crystal  space group  case  theory  result  experiment
TaV2 Laves phase  Fd-3m  biaxially strained by +3.6% in the (001) plane  PET-OMAD-S (machine-learned potential)  lowest optical phonon frequency at Γ (imaginary shown as negative) 133.2 1/cm  -
rutile TiO2  -  biaxially strained by +0.75% in the (001) plane  GFN1-xTB (tight binding)  lowest optical phonon frequency at Γ (imaginary shown as negative) -174.0 1/cm  -
TiMoN2  P4/mmm  -  PET-OMAD-S (machine-learned potential)  lowest optical phonon frequency at Γ (imaginary shown as negative) -266.0 1/cm  -
PtGeSTe  R3m  -  r²SCAN  lowest optical phonon frequency at Γ (imaginary shown as negative) 80.34 1/cm  -
Ta3S4  P63/m  -  SevenNet-l3i5 (machine-learned potential)  lowest optical phonon frequency at Γ (imaginary shown as negative) 44.41 1/cm  -
RuCu  R-3m  -  MACE-MPA-0 (machine-learned potential)  lowest optical phonon frequency at Γ (imaginary shown as negative) 120.3 1/cm  -
Pb2SnTiO6  Pmm2  -  GGA-PBEsol  lowest optical phonon frequency at Γ (imaginary shown as negative) -32.16 1/cm  -
Na3CaLaSe4  P-43m  -  GGA-PBEsol  lowest optical phonon frequency at Γ (imaginary shown as negative) 48.65 1/cm; mean electronic dielectric constant ε∞ 4.360; direction-averaged n(0) 2.088; Δn (ne − no) 0.000  -
HgP2  P43212  -  GGA-PBEsol  lowest optical phonon frequency at Γ (imaginary shown as negative) 31.23 1/cm  -
wurtzite LiBr  P63mc  -  GGA-PBEsol  lowest optical phonon frequency at Γ (imaginary shown as negative) 43.13 1/cm; mean electronic dielectric constant ε∞ 2.845; direction-averaged n(0) 1.687; Δn (ne − no) 0.012  LiBr (Fm-3m): electronic permittivity 3.22 (low temperature), refractive index 1.784 (at 589.3 nm)
tetragonal perovskite BaTiO3  -  biaxially strained by +3% in the (100) plane  GGA-PBEsol  lowest optical phonon frequency at Γ (imaginary shown as negative) -239.1 1/cm  -
NbSn2S6  P-3m1  -  rVV10  lowest optical phonon frequency at Γ (imaginary shown as negative) 24.48 1/cm  -
GeSi2  Imma  pressure: 1.5 GPa  LDA  lowest optical phonon frequency at Γ (imaginary shown as negative) 104.0 1/cm  -
2H-WSe2  P63/mmc  +2.4% biaxial strain in the (0001) plane, other dimensions held  PBE+D3(BJ)  lowest optical phonon frequency at Γ (imaginary shown as negative) 23.00 1/cm  -
Na2Al2SiSb  P4mm  -  PET-OMat-S (machine-learned potential)  lowest optical phonon frequency at Γ (imaginary shown as negative) 87.86 1/cm  -
NaLiP2F12  R-3m  -  SevenNet-0 (machine-learned potential)  lowest optical phonon frequency at Γ (imaginary shown as negative) -43.50 1/cm  -